Computed values

Formula, Space group, Case, Theory, Remark, Result, observed
NbHfC2, "R-3m, #166", "neutral interstitial oxygen, 28-atom cell, μi = μi(pure element)", r²SCAN, -, formation energy E_f 1.07 eV, -
Fe, "Fm-3m, #225", "(111) face, 11.8 Å thick", LDA, doubtful, theoretical band gap 0.00 eV, "bulk Fe (Im-3m): band gap = 0 eV (a metal, no gap)"